DFT results

| Crystal | Symmetry | Case | Functional | Remark | Highest zone-center phonon [cm-1] | measured |
|---|---|---|---|---|---|---|
| B1 zinc oxide | - | -2% biaxial strain in the (110) plane | PBE | without LO-TO splitting | 278 | ZnO (P63mc): highest zone-centre phonon 552 cm⁻¹ (the silent B1 mode, at 10 K, by inelastic neutron scattering, on a single crystal) |
| monoclinic Mg2HgS2Se | Cm, No. 8 | on the lattice of Cd2HgS2Se | MACE-MPA-0 (machine-learned potential) | without LO-TO splitting | 275 | - |
| Ba2TiSnO6 | Amm2 | +2.4% uniaxial strain along [100] | PBEsol | without LO-TO splitting | 682 | - |
| KNiS6I | P312 | - | MACE-MPA-0 (machine-learned potential) | doubtful: it relaxed to a cell whose proportions differ from the given one's by over 8%; without LO-TO splitting | 545 | - |